Simulation summary

Crystal  Space group  System  Method  Remark  Result  lab value
barium rhodium arsenide BaRh2As  R-3m, rhombohedral  -  SG4  -  lowest optical phonon at the zone centre (negative if imaginary) 58.02 cm⁻¹  -
r-boron nitride  R3m, rhombohedral  +2% equibiaxial strain in (0001), other strain components zero  rev-vdW-DF2  without LO-TO splitting  highest zone-center phonon frequency 1236 cm-1  unstrained BN (rhombohedral, ABC stacking, R3m): highest zone-centre phonon 1366 cm⁻¹ (powder, Raman spectroscopy)
Zr3S2Se4  P-3m1  -  HSE06+D3(BJ)  -  lowest optical phonon at the zone centre (negative if imaginary) 28.35 cm⁻¹  -
Ca2Sn4Se5S  Cmmm, orthorhombic  -  PET-OMat-S (machine-learned potential)  -  volume 27 Å³/atom  -
intermetallic Hf2RuRh  Fm-3m, cubic  -  r2SCAN  -  density 13.77 g/cm³; mean distance to the nearest neighbour 2.801 Å; lattice constant a 6.468 Å; mean distance from the Hf site to its 8 nearest neighbours 2.801 Å  -
CaRuNiO6  P312  -  PBEsol  -  elastic constant C13 71.41 GPa; elastic constant C33 114.8 GPa; elastic constant C44 39.11 GPa; largest spin moment on one atom 0.936 μB; Poisson's ratio (Hill average) 0.334; longitudinal speed of sound in a polycrystal 5.995 km/s  -
CoIn2  P4/mmm  -  SevenNet-0 (machine-learned potential)  -  volume 20 Å³/atom  CoIn2 (Fddd): volume 18.46 Å³/atom (diffraction)
CsKIn2O2  Cm  -  LDA  -  computed band gap 0.7 eV  -
Sr2Cu2HgO2Se2  I4/mmm, tetragonal  -  LDA  -  volume 18 Å³/atom  -
BiSb3P4Se4  P1, triclinic  -  rVV10  -  volume 29 Å³/atom  -
intermetallic TaPt  P4/mmm, tetragonal  -  PET-OMAD-S (machine-learned potential)  -  formation energy -0.7 eV/atom  -
NbOIBr2  C2, monoclinic  -  HSE06+D3(BJ)  -  volume 27 Å³/atom  -
VGe2I6  C2/m  -  LDA  -  mean electron effective mass 1.04 m_e  -
aluminum tantalum selenide AlTaSe4  P2/c, monoclinic  -  PBEsol  -  elastic Debye temperature 279.2 K  -
hafnium titanium molybdenum nitride HfTi4MoN6  P4/mmm, tetragonal  -  PET-OMAD-S (machine-learned potential)  -  formation energy -1.7 eV/atom  -
Al4GeO8  C2/m  -  LDA  doubtful: it includes the strain energy of another functional's geometry  formation energy -3.1 eV/atom  -